First-principles data

ordered RbCd0.5Zn0.5P in P-6m2
functional: PBEsol
second-order elastic constant C44: 15.22 GPa
isotropic Poisson ratio (VRH): 0.235
polycrystalline longitudinal elastic wave velocity v_l: 4.005 km/s
polycrystalline shear wave velocity: 2.357 km/s
Debye temperature (elastic): 257.4 K

MgTiZn2 in Fm-3m
functional: HSE06
second-order elastic constant C44: 72.23 GPa
isotropic Poisson ratio (VRH): 0.258
polycrystalline longitudinal elastic wave velocity v_l: 5.397 km/s
polycrystalline shear wave velocity: 3.083 km/s
Debye temperature (elastic): 403.5 K

NbMo4Pt2Rh in P-4m2
functional: MACE-MPA-0 (machine-learned potential)
second-order elastic constant C44: 40.38 GPa
isotropic Poisson ratio (VRH): 0.381
polycrystalline longitudinal elastic wave velocity v_l: 4.977 km/s
polycrystalline shear wave velocity: 2.186 km/s
Debye temperature (elastic): 291.4 K

LaTeF in P63/mmc
functional: PET-MAD-S 1.6 (machine-learned potential)
second-order elastic constant C44: 31.64 GPa
isotropic Poisson ratio (VRH): 0.289
polycrystalline longitudinal elastic wave velocity v_l: 4.189 km/s
polycrystalline shear wave velocity: 2.283 km/s
Debye temperature (elastic): 262.2 K

ordered GaP0.25As0.5Sb0.25 in I-4
functional: GFN1-xTB (tight binding)
second-order elastic constant C44: 37.23 GPa
isotropic Poisson ratio (VRH): 0.289
empirical Vickers hardness estimate: 4.413 GPa
polycrystalline longitudinal elastic wave velocity v_l: 4.495 km/s
polycrystalline shear wave velocity: 2.448 km/s
Debye temperature (elastic): 278.9 K

Zr3Cu4Ga2 in P-62m
functional: PET-MAD-S 1.6 (machine-learned potential)
second-order elastic constant C44: 78.19 GPa
isotropic Poisson ratio (VRH): 0.281
polycrystalline longitudinal elastic wave velocity v_l: 5.141 km/s
polycrystalline shear wave velocity: 2.838 km/s
Debye temperature (elastic): 374.1 K

geikielite (magnesium titanate)
functional: r2SCAN
second-order elastic constant C44: 89.14 GPa
isotropic Poisson ratio (VRH): 0.275
polycrystalline longitudinal elastic wave velocity v_l: 8.953 km/s
polycrystalline shear wave velocity: 4.991 km/s
Debye temperature (elastic): 762.3 K
expt.: longitudinal speed of sound = 8.38 km/s (ilmenite structure, polycrystal), transverse speed of sound = 4.49 km/s (ilmenite structure, polycrystal), Debye temperature = 687 K (from elastic constants, from the density and sound velocities measured by Liebermann)

Tl6Si5 in R-3c
functional: HSE06
second-order elastic constant C44: 26.96 GPa
isotropic Poisson ratio (VRH): 0.271
polycrystalline longitudinal elastic wave velocity v_l: 3.193 km/s
polycrystalline shear wave velocity: 1.789 km/s
Debye temperature (elastic): 201.4 K

Ir5Au in P4/mmm
functional: PET-OMat-S (machine-learned potential)
second-order elastic constant C44: 119.7 GPa
isotropic Poisson ratio (VRH): 0.298
polycrystalline longitudinal elastic wave velocity v_l: 4.568 km/s
polycrystalline shear wave velocity: 2.450 km/s
Debye temperature (elastic): 329.8 K

MgSnS2 in P3m1
functional: SevenNet-l3i5 (machine-learned potential)
second-order elastic constant C44: 8.62 GPa
isotropic Poisson ratio (VRH): 0.372
polycrystalline longitudinal elastic wave velocity v_l: 4.050 km/s
polycrystalline shear wave velocity: 1.826 km/s
Debye temperature (elastic): 208.8 K

La6InAgZn4 in I4/mmm
functional: MACE-MPA-0 (machine-learned potential)
second-order elastic constant C44: 30.44 GPa
isotropic Poisson ratio (VRH): 0.297
polycrystalline longitudinal elastic wave velocity v_l: 3.322 km/s
polycrystalline shear wave velocity: 1.786 km/s
Debye temperature (elastic): 196.2 K

K2HgTe in Fm-3m
functional: PBEsol
second-order elastic constant C44: 13.56 GPa
isotropic Poisson ratio (VRH): 0.238
polycrystalline longitudinal elastic wave velocity v_l: 2.543 km/s
polycrystalline shear wave velocity: 1.492 km/s
Debye temperature (elastic): 151.7 K

Li3TaTe4 in P-43m
functional: PBEsol
second-order elastic constant C44: 1.32 GPa
isotropic Poisson ratio (VRH): 0.315

NbPt2 in I4/mmm
functional: PET-OMat-S (machine-learned potential)
second-order elastic constant C44: 89.22 GPa
isotropic Poisson ratio (VRH): 0.365

HfTi3Ga2 in P-3m1
functional: MACE-MPA-0 (machine-learned potential)
second-order elastic constant C44: 74.60 GPa
isotropic Poisson ratio (VRH): 0.258
polycrystalline longitudinal elastic wave velocity v_l: 5.510 km/s
polycrystalline shear wave velocity: 3.145 km/s
Debye temperature (elastic): 404.8 K

ScIrCoGa in F-43m
functional: PBEsol
second-order elastic constant C44: 100.5 GPa
isotropic Poisson ratio (VRH): 0.301
polycrystalline longitudinal elastic wave velocity v_l: 5.269 km/s
polycrystalline shear wave velocity: 2.812 km/s
Debye temperature (elastic): 389.0 K

BaLaAu2Sn2 in P-3m1
functional: MACE-MPA-0 (machine-learned potential)
second-order elastic constant C44: 22.81 GPa
isotropic Poisson ratio (VRH): 0.277
polycrystalline longitudinal elastic wave velocity v_l: 2.829 km/s
polycrystalline shear wave velocity: 1.570 km/s
Debye temperature (elastic): 169.4 K

ZrLiSi in P-6m2
functional: PET-OMAD-S (machine-learned potential)
second-order elastic constant C44: 78.53 GPa
isotropic Poisson ratio (VRH): 0.199
polycrystalline longitudinal elastic wave velocity v_l: 6.542 km/s
polycrystalline shear wave velocity: 4.011 km/s
Debye temperature (elastic): 526.3 K

AuCu6Si in P-6m2
functional: PET-MAD-S 1.6 (machine-learned potential)
second-order elastic constant C44: 46.00 GPa
isotropic Poisson ratio (VRH): 0.341
polycrystalline longitudinal elastic wave velocity v_l: 4.634 km/s
polycrystalline shear wave velocity: 2.276 km/s
Debye temperature (elastic): 328.9 K

WAg2Cu in I4/mmm
functional: PET-OMat-S (machine-learned potential)
second-order elastic constant C44: 63.41 GPa
isotropic Poisson ratio (VRH): 0.380

LaScAsTe in R3m
functional: PET-OMat-S (machine-learned potential)
second-order elastic constant C44: 49.38 GPa
isotropic Poisson ratio (VRH): 0.244
polycrystalline longitudinal elastic wave velocity v_l: 4.424 km/s
polycrystalline shear wave velocity: 2.574 km/s
Debye temperature (elastic): 282.5 K

Ta3Nb3CN2 in P3m1
functional: PET-OMAD-S (machine-learned potential)
second-order elastic constant C44: 74.10 GPa
isotropic Poisson ratio (VRH): 0.329
polycrystalline longitudinal elastic wave velocity v_l: 5.474 km/s
polycrystalline shear wave velocity: 2.764 km/s
Debye temperature (elastic): 388.6 K

BaSrCa2As2O in I4mm
functional: MACE-MPA-0 (machine-learned potential)
second-order elastic constant C44: 23.72 GPa
isotropic Poisson ratio (VRH): 0.223
polycrystalline longitudinal elastic wave velocity v_l: 4.428 km/s
polycrystalline shear wave velocity: 2.643 km/s
Debye temperature (elastic): 292.9 K

Hf3Pt3Ge2C in I-4m2
functional: PBEsol
second-order elastic constant C44: 28.70 GPa
isotropic Poisson ratio (VRH): 0.412
polycrystalline longitudinal elastic wave velocity v_l: 3.982 km/s
polycrystalline shear wave velocity: 1.542 km/s
Debye temperature (elastic): 198.3 K

Y3CuZn3Si2 in P-62m
functional: PET-OMat-S (machine-learned potential)
second-order elastic constant C44: 77.22 GPa
isotropic Poisson ratio (VRH): 0.217
polycrystalline longitudinal elastic wave velocity v_l: 5.252 km/s
polycrystalline shear wave velocity: 3.157 km/s
Debye temperature (elastic): 390.1 K

CdInSbSe in R3m
functional: PBEsol
second-order elastic constant C44: 15.64 GPa
isotropic Poisson ratio (VRH): 0.325
polycrystalline longitudinal elastic wave velocity v_l: 3.515 km/s
polycrystalline shear wave velocity: 1.789 km/s
Debye temperature (elastic): 188.8 K

δ-tungsten mononitride
functional: PET-OMAD-S (machine-learned potential)
second-order elastic constant C44: 76.76 GPa
isotropic Poisson ratio (VRH): 0.354
polycrystalline longitudinal elastic wave velocity v_l: 5.634 km/s
polycrystalline shear wave velocity: 2.680 km/s
Debye temperature (elastic): 415.1 K

ordered In0.2Ga0.8P0.2As0.8 in R3m
functional: PET-OMAD-S+D3(BJ) (machine-learned potential)
second-order elastic constant C44: 29.64 GPa
isotropic Poisson ratio (VRH): 0.287
empirical Vickers hardness estimate: 5.143 GPa
polycrystalline longitudinal elastic wave velocity v_l: 4.617 km/s
polycrystalline shear wave velocity: 2.525 km/s
Debye temperature (elastic): 296.9 K

Cd7S2Te5 in R3m
functional: Stillinger-Weber (force field)
second-order elastic constant C44: 21.69 GPa
isotropic Poisson ratio (VRH): 0.286
polycrystalline longitudinal elastic wave velocity v_l: 3.723 km/s
polycrystalline shear wave velocity: 2.039 km/s
Debye temperature (elastic): 215.1 K

ScPtPdIn in F-43m
functional: HSE06
second-order elastic constant C44: 71.94 GPa
isotropic Poisson ratio (VRH): 0.361

TaVNi2Al2 in P-4m2
functional: PBEsol
second-order elastic constant C44: 76.88 GPa
isotropic Poisson ratio (VRH): 0.284
polycrystalline longitudinal elastic wave velocity v_l: 6.024 km/s
polycrystalline shear wave velocity: 3.306 km/s
Debye temperature (elastic): 445.7 K

LiAl2BiO6 in R3
functional: MACE-MPA-0+D3(BJ) (machine-learned potential)
second-order elastic constant C44: 78.58 GPa
frequency of the highest optical mode at Γ in the computed cell: 670.5 cm-1
isotropic Poisson ratio (VRH): 0.275
polycrystalline longitudinal elastic wave velocity v_l: 6.680 km/s
polycrystalline shear wave velocity: 3.719 km/s
Debye temperature (elastic): 569.9 K